Calculated properties

formula & symmetry & case & method & remark & result & measured \\
\hline
WNiIr & Ama2 & - & DFT (r2SCAN) & - & computed electronic band gap 0.00 eV & - \\
Tl3MoBr5 & C2/m & - & r2SCAN+U & - & energy above the lowest-energy combination of other phases 38 meV/atom & - \\
MnTcI2Br4 & P1 & - & r2SCAN+U & - & cell volume per atom 33.5 Å³ per atom & - \\
ThPt2 & Cmcm & - & DFT (r2SCAN) & - & density 16.16 g/cm³; energy above the lowest-energy combination of other phases 195 meV/atom; E_coh 6.90 eV atom⁻¹; density of states at the Fermi level 0.40 per eV per atom & - \\
KPt3BiS2 & R-3m & - & r2SCAN+rVV10 & the magnetic order is undecided & largest local moment 0.20 Bohr magnetons; net magnetization 0.00 T; absolute value of the spin polarization at EF 0.0 %; ferromagnetic stabilization energy relative to the lowest competing magnetic order 0.0 meV per magnetic atom & - \\
Ca3Mn2O7 & Cmc21 & - & DFT (r2SCAN) & - & cell volume per atom 11.0 Å³ per atom & volume = 11.10 Å³/atom (298 K, diffraction) \\
Cs2PtBrCl3 & Amm2 & - & DFT (r2SCAN) & - & E_form -1.55 eV atom⁻¹ & - \\
Rb2LiGdCl6 & Fm-3m & - & DFT (PBE) & - & density 3.12 g/cm³; energy above the lowest-energy combination of other phases 10 meV/atom; E_coh 3.68 eV atom⁻¹ & - \\
CsCl3 & P4/mmm & - & DFT (r2SCAN) & - & E_form -1.20 eV atom⁻¹ & - \\
TiNbRu2 & Fm-3m & - & DFT (PBE) & - & density 9.29 g/cm³; energy above the lowest-energy combination of other phases 6 meV/atom; E_coh 6.91 eV atom⁻¹; density of states at the Fermi level 0.99 per eV per atom & - \\
NbReOs2 & P4/mmm & - & DFT (r2SCAN) & - & density 18.13 g/cm³; E_coh 7.59 eV atom⁻¹; density of states at the Fermi level 1.02 per eV per atom & - \\
VBO3 & C2/c & - & DFT (PBE) & - & density 4.34 g/cm³; E_coh 6.46 eV atom⁻¹ & - \\
Rb4Pb4Sn5 & I4mm & - & hybrid DFT (HSE06) & - & computed electronic band gap 1.58 eV & - \\
Li2Cu5S5 & P3m1 & - & DFT (r2SCAN) & - & density 4.36 g/cm³; energy above the lowest-energy combination of other phases 24 meV/atom; E_coh 3.68 eV atom⁻¹; density of states at the Fermi level 0.51 per eV per atom & - \\
Li4MgNiSn2 & Pmm2 & - & DFT (r2SCAN) & - & density 4.41 g/cm³; energy above the lowest-energy combination of other phases 28 meV/atom; E_coh 2.75 eV atom⁻¹; density of states at the Fermi level 0.31 per eV per atom & - \\
Gd2PbGe2 & P4/mbm & - & DFT (r2SCAN) & - & cell volume per atom 24.5 Å³ per atom & - \\
ordered Ba0.5Sr0.5Zr0.5Ti0.5N2 & P4mm & - & DFT (r2SCAN) & - & density 5.31 g/cm³; energy above the lowest-energy combination of other phases 35 meV/atom; E_coh 5.71 eV atom⁻¹ & - \\
ordered PBr0.5Cl3.5 & P21 & - & DFT (r2SCAN) & - & density 2.18 g/cm³; energy above the lowest-energy combination of other phases 35 meV/atom; E_coh 2.42 eV atom⁻¹ & - \\
Mg3NiO4 & Pm-3m & - & DFT (r2SCAN) & - & net spin moment 0.00 μ_B/atom & - \\
BaTiO3 & P41 & spin-paired calculation & DFT (r2SCAN) & - & K0 115 GPa & BaTiO3 (P4mm): bulk modulus = 156 GPa \\
Rb2CdSiS4 & I-42m & - & HSEsol & - & computed smallest valence-to-conduction band separation at the same k-point 4.11 eV; density 3.61 g/cm³; energy above the lowest-energy combination of other phases 45 meV/atom & - \\
ordered Na2.5Li0.5Sb0.5P0.5 & P-6m2 & - & a fit to the RPA's screening (on r2SCAN's bands) & - & range-separation parameter μ 1.00 Å⁻¹ & - \\
Ca2MnAs2 & Ibam & - & DFT (r2SCAN) & - & E_form -1.17 eV atom⁻¹ & - \\
KTaB2O6 & Cm & - & DFT (r2SCAN) & - & density 4.07 g/cm³; energy above the lowest-energy combination of other phases 15 meV/atom; E_coh 6.59 eV atom⁻¹ & - \\